Calculated properties

crystal, space group, system, lab value, method, remark, average volume per atom [Å³/atom]
Mo₃S₈V, "P6̄m2, no. 187", -, -, PBE+D3(BJ), -, 17
Ge2Ti2Te5, P-3m1, +3% uniaxial strain along [11-20], -, rev-vdW-DF2, -, 26
O₃PbZr, "Amm2, no. 38", -, volume = 14.36 Å³/atom (diffraction), DFT (PBEsol), -, 14
Ga₃N₈Nb₃, "Pm, no. 6", ε_biax = -1% in the (100) plane, -, PET-MAD-S 1.6 (machine-learned potential), -, 14
SeZn, "P6₃/mmc, no. 194", -, SeZn (F-43m): volume = 22.55 Å³/atom (diffraction), DFT (PBE), -, 20
NbO₄Ta, "Cmmm, no. 65", -, -, PET-OMat-S (machine-learned potential), -, 12
HfO₄Ti, "I4₁/a, no. 88", -, -, PET-OMAD-S (machine-learned potential), -, 10
GeHfO₇Y₂, "Cm, no. 8", at 5 GPa, -, DFT (PBE), -, 12
HfO₂, "P4₂/nmc, no. 137", ε_biax = +2% in the (001) plane, unstrained HfO2 (P21/c): volume = 11.53 Å³/atom (diffraction), DFT (PBE), -, 12
Al₂As₅Ga₂In, "Cm, no. 8", +1% strain applied along the [010] axis, -, DFT (PBEsol), -, 25
fcc Ag, -, -, volume = 16.87 Å³/atom (diffraction), DFT (r2SCAN), -, 17
SbVS4, P-6m2, -, -, PBE+D3(BJ), -, 19
Pb₃Si₃Sn₂, "R3m, no. 160", ε_biax = +2% in the (0001) plane, -, DFT (PBEsol), -, 33
AlCSiTa, "R3m, no. 160", -, -, revTPSS, -, 13
Pb₃SSe₂, "Immm, no. 71", -, -, DFT (PBEsol), -, 27
Bi₄GeSnTe₈, "C2/m, no. 12", ε_biax = -1.5% in the (001) plane, -, DFT (PBE), -, 32
H₂MgO₅S, "C2/c, no. 15", -, volume = 9.88 Å³/atom (diffraction), DFT (r2SCAN), -, 10
Nb₂S₅, "Cmmm, no. 65", -, -, SevenNet-l3i5 (machine-learned potential), doubtful: it relaxed to a cell whose proportions differ from the given one's by over 8%, 26
N₈Si₃Zr₃, "R3, no. 146", -, -, PET-MAD-S 1.6 (machine-learned potential), -, 12
Al₆NP₅, "P31m, no. 157", ε_biax = -1.2% in the (0001) plane, -, DFT (PBEsol), -, 18
HfNbO₈Ti₂, "Pmmm, no. 47", ε_biax = -3.6% in the (001) plane, -, MACE-MPA-0 (machine-learned potential), -, 11
F₉InMnTl₄, "Pmc2₁, no. 26", -, -, PBE+U, -, 19
AlSi2TaO8, I-4m2, -, -, DFT (PBEsol), -, 10
Ga₂SeTe, "P3̄m1, no. 164", ε_biax = +2% in the (0001) plane, -, MACE-MPA-0+D3(BJ) (machine-learned potential), -, 28